DFT-r2SCAN gives cubic Pd₆AuTe (#225) (remark: metallic, and in good metals electrons carry most of the heat) a Pugh's ratio B/G of 4.93, a longitudinal sound velocity v<sub>L</sub> of 4.06 km/s, a transverse sound velocity of 1.62 km/s, an average acoustic velocity of 1.84 km/s, a Debye temperature (Θ<sub>D</sub>) of 217 K and an amorphous limit of the lattice thermal conductivity of 0.64 W m⁻¹ K⁻¹.
DFT-r2SCAN predicts that YFePt<sub>6</sub> (P4/mmm) has a mean Bader charge on yttrium atoms of 1.79 e, a mean Bader charge on iron atoms of 1.07 e and a mean Bader charge on platinum atoms of -0.48 e.
r²SCAN+rVV10 gives C<sub>14</sub>H<sub>13</sub>AgF<sub>6</sub>N<sub>5</sub>P (P-1) an energy above the convex hull of 258 meV atom⁻¹, a cohesive energy per atom of 4.83 eV per atom and a ρ of 2.05 g/cc.
DFT-r2SCAN predicts that Ca<sub>6</sub>CuGa<sub>5</sub> (Cmmm) (remark: metallic, and in good metals electrons carry most of the heat) has a Pugh's ratio B/G of 1.91, a longitudinal sound velocity v<sub>L</sub> of 4.36 km/s, a transverse sound velocity of 2.42 km/s, an average acoustic velocity of 2.70 km/s, a Debye temperature (Θ<sub>D</sub>) of 279 K and an amorphous limit of the lattice thermal conductivity of 0.62 W m⁻¹ K⁻¹.
DFT-r2SCAN gives cubic Laves phase PuNi<sub>2</sub> (Fd-3m) a mean Bader charge on plutonium atoms of 0.96 e and a mean Bader charge on nickel atoms of -0.48 e.
DFT-HSE06 gives CuAlBrCl3 (P1) a theoretical band gap E<sub>g</sub> of 4.52 eV. In experiments on CuAlBrCl3 (alloy, P-42c), the optical gap is 4.39 eV (diffuse reflectance onset).
DFT-r2SCAN gives Ba<sub>3</sub>MgPa<sub>2</sub>O<sub>9</sub> (P-3m1) a non-SOC r2SCAN band gap of 3.51 eV.
DFT-r2SCAN gives Al<sub>2</sub>SiO<sub>5</sub> (Pm) a distance between the nearest silicon and oxygen atoms of 1.59 Å and a distance between the nearest aluminum and oxygen atoms of 1.69 Å.
DFT-r2SCAN gives Y3SnCN (P-3m1) a ΔH<sub>f</sub> of -1.02 eV per atom.
DFT-r2SCAN predicts that pseudobrookite Ga<sub>2</sub>TiO<sub>5</sub> has a compression modulus of 188 GPa.
r²SCAN+rVV10 gives Cs<sub>2</sub>GeOS<sub>2</sub> (C2/m) an O 2p electron count per atom (filled states) of 5.0, a normalized first moment of the occupied O 2p projected density of states about the VBM of -3.03 eV, a S 3p electron count per atom (filled states) of 4.9 and a normalized first moment of the occupied S 3p projected density of states about the VBM of -0.96 eV.
DFT-r2SCAN predicts that SrNiGe<sub>2</sub> (R-3m) has a 4d-projected local density of states at the Fermi level per eV per strontium atom of 0.33, a 3d-projected local density of states at the Fermi level per eV per nickel atom of 0.29, a 4s-projected local density of states at the Fermi level per eV per germanium atom of 0.015 and a 4p-projected local density of states at the Fermi level per eV per germanium atom of 0.25.
r²SCAN+U gives SrCa2CuF8 (P-1) an onset of opposite-spin states below the top of the valence band of 0.04 eV and an energy separation between the spin-up and spin-down conduction band minima of 2.94 eV.
DFT-r2SCAN gives YAg2GaS4 (P1) a distance between the nearest gallium and sulfur atoms of 2.26 Å, a distance between the nearest silver and sulfur atoms of 2.45 Å and a distance between the nearest yttrium and sulfur atoms of 2.60 Å.
DFT-r2SCAN gives La<sub>6</sub>CuZn<sub>5</sub> (Immm) a V<sub>zz</sub>(Cu) of 0.85 ×10²¹ V/m², an electric field gradient asymmetry η at the copper nucleus of 0.22, an abs(C<sub>Q</sub>) for Cu of 4.52 MHz and a highest zero-field quadrupole resonance frequency of the Cu nuclei of 2.28 MHz.
r²SCAN with spin–orbit coupling predicts that OsGa<sub>3</sub> (P4<sub>2</sub>/mnm) has a SOC-induced valence-band spin splitting of 0.00 meV, a valence-band spin-splitting coefficient α of 0.00 eV Å, an energy separation of the spin-split conduction bands of 0.00 meV and a CB spin-splitting coefficient α of 0.00 eV Å.